First-principles data

compound & space group & method & cell volume per atom [Å3/atom] & expt. \\
\hline
NaLaO$_4$ & P$\bar{1}$ & r2SCAN & 13 & - \\
NbTaCs$_2$N$_4$ & I$\bar{4}$ & r2SCAN & 21 & - \\
Ta$_2$MnBa$_3$O$_9$ & P$\bar{3}$m1 & r2SCAN & 14 & - \\
TaHf$_6$ScGe$_{16}$ & C2 & PBEsol & 17 & - \\
Mo$_6$Zn$_3$Tl$_2$O$_{16}$ & R$\bar{3}$m & r2SCAN & 13 & - \\
Na2Li8O5 & P4/nmm & r2SCAN & 9 & - \\
TiULu$_2$O$_8$ & I$\bar{4}$ & HSE06 & 12 & - \\
Al$_3$BeZn$_5$LiAs$_2$S$_8$ & P1 & r2SCAN & 20 & - \\
SnMg$_{25}$Se$_{27}$ & Imm2 & r²SCAN+rVV10 & 21 & - \\
Pt$_3$CsS$_4$ & P6/mmm & PBEsol & 26 & - \\
SmCo2P2 & Pnma, #62 & r2SCAN & 15 & - \\
Y$_2$Ge$_3$O$_9$ & P6$_3$/m & r2SCAN & 14 & - \\
WY$_3$O$_7$ & Cmcm & r²SCAN+U & 13 & - \\
TiGa$_2$Li$_2$GeO$_8$ & P222$_1$ & r2SCAN & 10 & - \\
Ta$_3$AgSr$_4$O$_{12}$ & P2$_1$/c & r2SCAN & 14 & - \\
LaBeB5 & P4mm & r2SCAN & 11 & - \\
Ba2SnWO6 & P21/c & r2SCAN & 16 & - \\
Ti2VBC2 & Cmcm & r2SCAN & 10 & - \\
Cs$_3$K$_2$InC$_3$N$_6$ & P1 & r²SCAN+rVV10 & 22 & - \\
PbVO4 & C2/c & r²SCAN+U & 16 & - \\
RuMg$_2$O$_4$ & P4$_1$22 & r2SCAN & 11 & - \\
Ac$_2$SbAs & R$\bar{3}$m & r²SCAN+rVV10 & 36 & - \\
Nd11Ni4In9 & Cmmm & r2SCAN & 26 & - \\
Al$_3$LiSiB$_2$O$_{10}$ & Pc & r2SCAN & 8 & - \\
ReTi$_{35}$Hf$_{12}$ & Amm2 & r2SCAN & 19 & - \\
C49 HfSi2 & Cmcm & r2SCAN & 16 & volume 16.23 Å³/atom (diffraction) \\
GaBS$_2$ & P6$_3$mc & r²SCAN+rVV10 & 17 & - \\
GaZrS3Br & R-3 & r²SCAN+rVV10 & 27 & - \\
TlZr$_4$C$_3$Sb & R3m & r2SCAN & 17 & - \\
IrRuMnSi & F$\bar{4}$3m & r2SCAN & 13 & - \\
ZnI2 & Fdd2 & r²SCAN+rVV10 & 41 & - \\
Sc7In3S12 & C2/c & r²SCAN+rVV10 & 22 & - \\